Measurements on undoped LiO (P63/mmc) find an optical gap of 3.0 eV (powder, 295 K, UV/Vis diffuse reflectance). A Ta atom occupying a Li lattice site (Ta_{Li}) (site 2 of 2) in Föppl-structure dilithium peroxide (1 of 16 replaced) was studied in DFT-r2SCAN, where its computed widest gap in the density of states around E_F equals 3.450 eV and its computed E_LUMO − E_HOMO equals 0.000 eV.
Within MS-PBEl, a Cs atom occupying a Rb lattice site (Cs_{Rb}) in H6PdRb2 in Fm-3m (1 of 8 replaced) is found to have a computed widest gap in the density of states around E_F of 4.051 eV and a computed E_LUMO − E_HOMO of 4.051 eV.
Within DD-RSH-CAM, a Zn atom occupying an In lattice site (Zn_{In}) in wolframite indium orthotantalate (25% Zn doping) (remark: doubtful: the run may have ended in a false, metastable or unconverged electronic or spin state) is found to have a computed widest gap in the density of states around E_F of 5.274 eV and a computed E_LUMO − E_HOMO of 0.000 eV.
Within DD-PBE0, the neutral In self-interstitial (In_{i}) in As5BGa2In2 in Cm (50-site supercell) (remark: doubtful: a hybrid seldom loses a moment, so this one has probably kept a false state from its start) is found to have a computed widest gap in the density of states around E_F of 0.374 eV, a computed E_LUMO − E_HOMO of 0.000 eV, a total magnetic moment per cell of 0.000 μB and a max. atomic spin moment m_s of 0.000 μB.
Within DFT-HSE06, MnO5SiZn in P-1 (remark: not the ground state) is found to have a computed widest gap in the density of states around E_F of 3.036 eV, a computed E_LUMO − E_HOMO of 3.036 eV and a max. atomic spin moment m_s of 2.757 μB.
The neutral K self-interstitial (K_{i}) in potassium iododichloride in C2/c (32-site supercell) was studied in DFT-HSE06, where its computed widest gap in the density of states around E_F equals 2.058 eV, its total magnetic moment per cell equals 1 μB and its max. atomic spin moment m_s equals 0.172 μB.
Within r²SCAN+D4, neutral B on the S site (B_{S}) (site 2 of 4) in B2CaS4 in Cc (42-site supercell) (remark: doubtful) is found to have a computed widest gap in the density of states around E_F of 1.274 eV.
Experimentally, Cd0.4Zn0.6Te (alloy, zinc blende, F-43m) has an optical gap of 1.7 eV (film, direct; thermally evaporated, annealed at 400 C in Ar, UV-VIS-NIR spectroscopy). A neutral Te-site vacancy (V_{Te}) (site 4 of 5) in ordered Cd0.4Zn0.6Te in Cm (30-site supercell) was studied in DFT-HSE06, where its computed widest gap in the density of states around E_F equals 1.958 eV and its computed E_LUMO − E_HOMO equals 1.958 eV.
Within HISS, a Ga atom occupying an Al lattice site (Ga_{Al}) (site 1 of 4) in Al4As3In2Sb3 in Cm (6.25% Ga doping) is found to have a computed widest gap in the density of states around E_F of 1.401 eV and a computed E_LUMO − E_HOMO of 1.401 eV.
Within DD-RSH-CAM, O8P2SrZr in P-1 is found to have a computed widest gap in the density of states around E_F of 8.490 eV and a computed E_LUMO − E_HOMO of 8.490 eV.
Within DFT-PBEsol, a Cl atom occupying an O lattice site (Cl_{O}) in scandium oxide fluoride in P41212 (12.5% Cl doping) is found to have a computed widest gap in the density of states around E_F of 4.127 eV and a computed E_LUMO − E_HOMO of 0.000 eV.
An Au atom occupying a Si lattice site (Au_{Si}) (site 2 of 2) in α-strontium metasilicate in C2/c (1 of 6 replaced) was studied in HSEsol, where its computed widest gap in the density of states around E_F equals 2.684 eV, its computed E_LUMO − E_HOMO equals 1.860 eV, its total magnetic moment per cell equals 1 μB and its max. atomic spin moment m_s equals 0.359 μB.